crystal  symmetry  system  experimental value  theory  remark  result
Sn2GeSiO8  P2  -  -  SevenNet-0 (machine-learned potential)  without LO-TO splitting  highest zone-center phonon frequency 779 cm⁻¹
ZrTi3O8  Immm  -  -  PBEsol  -  volume 10.9 Å³ per atom
La2AlRuO6  #123  -  -  PBEsol  doubtful: it includes the strain energy of another functional's geometry  formation energy -2.91 eV per atom
InGa3N3Sb  #25  uniaxial strain ε = +1.6% along [100]  -  r²SCAN  -  density of states within about 0.2 eV of the Fermi level 0.123 states/eV per atom
Sn2CGe  P3m1  -  -  PET-MAD-S 1.6 (machine-learned potential)  doubtful: it includes the strain energy of another functional's geometry  formation energy 0.69 eV per atom
RuC2  #59  -  -  PET-OMAD-S (machine-learned potential)  -  bulk modulus 271 GPa
WSe2  #136  -  WSe2 (P63/mmc): highest zone-centre phonon = 310 cm⁻¹ (resonant Raman scattering)  PET-OMAD-S (machine-learned potential)  without LO-TO splitting  highest zone-center phonon frequency 303 cm⁻¹
PbSn2Se3  #164  uniaxial strain ε = -3% along [0001]  -  SevenNet-l3i5 (machine-learned potential)  -  energy relative to the unstrained cell 2.644 meV/atom; uniaxial stress, positive in tension -0.960 GPa
ordered Si0.5Ge0.5  #187  uniaxial strain ε = +1% along [11-20]  -  GFN1-xTB (tight binding)  -  lowest optical phonon at the zone centre (negative if imaginary) 62.61 cm⁻¹
Hf2NSe  #25  cell parameters taken from Hf2NS  -  vdW-DF2  -  calculated band gap 0.00 eV
Ag2BiS3  #14  -  -  PBE  doubtful: it includes the strain energy of another functional's geometry  formation energy -0.13 eV per atom
Ge3Si11  #160  uniaxial strain ε = +0.5% along [0001]  -  PBEsol  -  energy relative to the unstrained cell 0.241 meV/atom; uniaxial stress, positive in tension 0.779 GPa
Sr2SnTiO6  #123  -  -  PBE  -  volume 13.2 Å³ per atom
Au6In4SnBi  #12  -1.2% isotropic strain within the (010) plane  -  PBE  -  lattice constant a 14.54 Å; lattice constant b 5.094 Å; lattice constant c 9.421 Å; density 11.74 g/cm³; mean distance to the nearest neighbour 2.865 Å; shortest distance from Au to its first shell of neighbours 2.838 Å
KBiHfTiO6  F-43m  -  -  PBEsol  -  volume 12.6 Å³ per atom
Hf2CN  R-3m  -1% biaxial strain in the (0001) plane  -  PBEsol  -  volume 11.6 Å³ per atom
ZrTa3Si2  #26  +3% isotropic strain within the (001) plane  -  PBE  -  volume 17.6 Å³ per atom
Sn2SbS2I3  #36  -  -  rev-vdW-DF2  -  formation energy -0.61 eV per atom
Pd2RuNiGe2  #187  -  -  r²SCAN  -  density of states within about 0.2 eV of the Fermi level 0.524 states/eV per atom
InGa6P2Sb5  #160  -  -  SevenNet-l3i5 (machine-learned potential)  -  shear modulus (Hill average) 19.68 GPa; Young's modulus (Hill average) 51.18 GPa; elastic constant C11 70.16 GPa; elastic constant C12 29.45 GPa; elastic constant C13 26.19 GPa; elastic constant C33 81.28 GPa
Bi2Se3  -  two-dimensional (2D) nanosheet  -  HSE06@PBE  -  electron affinity 4.91 eV
CaCdCl4  -  sheet, -1.5% uniaxial strain in its plane, at right angles to a shortest lattice vector  -  PBE  -  lowest optical phonon at the zone centre (negative if imaginary) 53.30 cm⁻¹
ordered In0.4Al0.6As  #160  -3% isotropic strain within the (0001) plane  -  PET-OMat-S+D3(BJ) (machine-learned potential)  -  volume 23.9 Å³ per atom
3C-SiC  F-43m  -  smallest direct gap = 6.0 eV (3C, 298 K)  revTPSS  -  calculated smallest direct gap 4.390 eV
Pb2ZrSnO6  P4mm  -  -  PBEsol  -  hole mass (harmonic mean over directions) 0.663 m_e
Mn3Cu3HgAl5  #99  -  -  PBEsol  -  formation energy -0.16 eV per atom
InGaSSe  P-6m2  -  -  PBE+D3(BJ)  -  formation energy -0.55 eV per atom
ordered MgS0.75Te0.25  #8  at p = 4 GPa  -  PBE  -  mean electron effective mass 0.27 electron masses
PbHfO3  #38  +1.2% isotropic strain within the (100) plane  unstrained PbHfO3 (Pbam): volume = 14.10 Å³/atom (100 K, diffraction)  r²SCAN  -  volume 14.4 Å³ per atom
InGaO3  #148  -  InGaO3 (β-Ga2O3 type, C2/m): band gap = 3.3 eV (approximate)  HSE06@PBE  -  calculated band gap 2.98 eV
B2 TiAu  Pm-3m  -  TiAu (Pmma): ordered moment = 0.15 μB (for Ti, at 2 K, by neutron diffraction, on a polycrystal)  PBEsol  -  density of states within about 0.2 eV of the Fermi level 1.420 states/eV per atom; mean Fermi velocity 2.726 10⁵ m/s; spin polarisation near the Fermi level 24.55 %; largest spin moment on one atom 0.513 μB
Pb2TiSiO6  #225  -  -  r²SCAN  doubtful  mean electron effective mass 1.76 electron masses